DFT results

When orthorhombic ordered AlP0.25As0.5Sb0.25 (space group Amm2, orthorhombic) (keeping the Ga4PAs2Sb lattice) is calculated with GGA-PBEsol, the ⟨d_NN⟩ is 2.435 Å and the avg. NN distance at the Al site (4 neighbors) is 2.482 Å.

We ran GGA-PBEsol on cubic K3SbCl6 (space group Fm-3m, cubic) and found that its E_form is -1.5 eV/atom.

When rhombohedral NiSe (space group R3m, rhombohedral) is calculated with GGA-PBEsol, the volume per atom is 15 Å^3/atom. As measured, NiSe (P63/mmc) has a volume of 15.55 Å³/atom (diffraction).

We ran GGA-PBEsol on Mg5SeTe4 (space group I-4) and found that its volume per atom is 32 Å^3/atom.

When hcp Au (space group P63/mmc) (-0.8% biaxial strain in the (11-20) plane) is calculated with PBE+D3, the volume per atom is 17 Å^3/atom. When unstrained Au (P63/mmc) is measured, the volume is 17.77 Å³/atom (diffraction).

When cubic CoSe (space group Fm-3m, cubic) (P = 3 GPa) is calculated with r²SCAN, the volume per atom is 14 Å^3/atom. Measurements on CoSe (P63/mmc) at ambient pressure find a volume of 15.12 Å³/atom (diffraction).

When tetragonal Na3NbO8 (space group I-42m, tetragonal) (+2% biaxial strain parallel to (001)) is calculated with GGA-PBE (remark: doubtful), the hole eff. mass (directional harmonic avg.) is 5.930 m_e.

We ran GGA-PBEsol on Mg2CdZnO4 (space group P4/mmm) (at 12 GPa) and found that its volume per atom is 10 Å^3/atom.

We ran GGA-PBE on rhombohedral ordered Sr0.5Ca0.5S0.5Te0.5 (space group R3m, rhombohedral) (-1% [0001] uniaxial strain) and found that its volume per atom is 30 Å^3/atom.

We ran WC on trigonal SnPtS4 (space group P3m1, trigonal) (+1.6% biaxial strain parallel to (0001)) (remark: doubtful) and found that its hole eff. mass (directional harmonic avg.) is 1.104 m_e.

When monoclinic GeSi2N4 (space group Pm, monoclinic) is calculated with GGA-PBEsol, the electron band mass is 0.42 m_e.

We ran MACE-MPA-0 (machine-learned potential) on orthorhombic CdAgCu (space group Imma, orthorhombic) ((010) in-plane biaxial strain of +2%, no out-of-plane cell relaxation) and found that its energy relative to the unstrained structure is 7.097 meV/atom and its average of the two in-plane principal stresses (tension taken as positive) is 3.070 GPa.

When cotunnite (PbCl2) (+4.5% biaxial strain parallel to (001)) is calculated with PBE0@PBE, the theoretical E_g (direct) is 5.600 eV. Experiment gives unstrained PbCl2 (orthorhombic, Pnma) a band gap of 4.86 eV (5 K, from n=1 and n=2 excitons, assumed hydrogenic, exciton series).

We ran rev-vdW-DF2 on a two-dimensional crystal of ZrSnS4 and found that its VBM depth below vacuum is 6.7 eV.

We ran r²SCAN+SOC on hexagonal MoPt9 (space group P-6m2, hexagonal) and found that its theoretical E_gap is 0.0 eV.

When FeSi-type CoGe (P = 20 GPa) is calculated with RPBE (remark: without LO-TO splitting), the highest phonon wavenumber at q = 0 (without LO–TO splitting) is 327 cm⁻¹.

We ran MACE-MPA-0 (machine-learned potential) on Pb2HfTiO6 (space group P4mm) and found that its energy relative to the Amm2 phase is -9.72 meV/atom.

We ran GGA-PBEsol on antiperovskite La3InC and found that its E_form is -0.3 eV/atom.

We ran PET-OMat-S (machine-learned potential) on orthorhombic RuCuAl12 (space group Amm2, orthorhombic) (P = 5 GPa) and found that its volume per atom is 15 Å^3/atom.

We ran MACE-MPA-0 (machine-learned potential) on Hf2ZrTiO8 (space group I-42m) (+3% biaxial strain in the (001) plane, other dimensions held) and found that its energy relative to the unstrained structure is 33.71 meV/atom and its average of the two in-plane principal stresses (tension taken as positive) is 15.16 GPa.

When orthorhombic InGa2PAs2 (space group Imm2, orthorhombic) ((001) in-plane biaxial strain of -3%, no out-of-plane cell relaxation) is calculated with GGA-PBEsol, the ⟨d_NN⟩ is 2.398 Å, the minimum first-shell distance around Ga is 2.342 Å and the longest Ga–neighbour distance in the first coordination sphere is 2.412 Å.

We ran LDA on trigonal ordered In0.5Ga0.5Se (space group P3m1, trigonal) and found that its E_form is -0.5 eV/atom.

We ran MACE-MPA-0 (machine-learned potential) on rhombohedral ordered ZnS0.25Se0.25Te0.5 (space group R3m, rhombohedral) (remark: without LO-TO splitting) and found that its highest phonon wavenumber at q = 0 (without LO–TO splitting) is 280 cm⁻¹.

When HfSi3O8 (space group C2/m) is calculated with GGA-PBEsol, the theoretical E_g (direct) is 3.387 eV.

When orthorhombic CsCu2Br3 (space group Cmcm, orthorhombic) (P = 3 GPa) is calculated with HSEsol, the theoretical E_g (direct) is 3.062 eV. Measurements on CsCu2Br3 (Cmcm) at ambient pressure find an optical gap of 3.89 eV (powder, photoluminescence excitation peak at room temperature).

We ran GGA-PBEsol on tetragonal TaMoC2 (space group P4/mmm, tetragonal) (keeping the TaNbC2 lattice) (remark: without LO-TO splitting) and found that its highest phonon wavenumber at q = 0 (without LO–TO splitting) is 582 cm⁻¹.

We ran r²SCAN+rVV10 on L12 Fe3Al (space group Pm-3m) (spins alternating (111) planes) and found that its DOS within ~0.4 eV of E_F is 0.983 states/eV per atom and its maximum spin magnetic moment on a single atom is 2.263 μB. Measurements on Fe3Al (Fm-3m) find an ordered moment of 2.2 μB (for Fe, Fe site with eight Fe neighbours).

When NaCl-type SrO is calculated with GGA-PBEsol, the volume per atom is 17 Å^3/atom. As measured, SrO (Fm-3m) has a volume of 14.99 Å³/atom (diffraction).

When orthorhombic ordered Sr0.5Ca1.5ZnN2 (space group Amm2, orthorhombic) (-0.75% biaxial strain parallel to (001)) is calculated with SevenNet-0 (machine-learned potential), the volume per atom is 17 Å^3/atom.

When hexagonal ordered InGa0.5Al0.5O3 (space group P-6m2, hexagonal) is calculated with GGA-PBEsol, the electron band mass is 0.23 m_e.

When tetragonal Pd8PI (space group P-4, tetragonal) is calculated with r²SCAN, the DOS within ~0.2 eV of E_F is 0.449 states/eV per atom.

We ran PW91 on orthorhombic Ta3W2C5 (space group Immm, orthorhombic) (+1% biaxial strain parallel to (001)) and found that its DOS within ~0.2 eV of E_F is 0.415 states/eV per atom.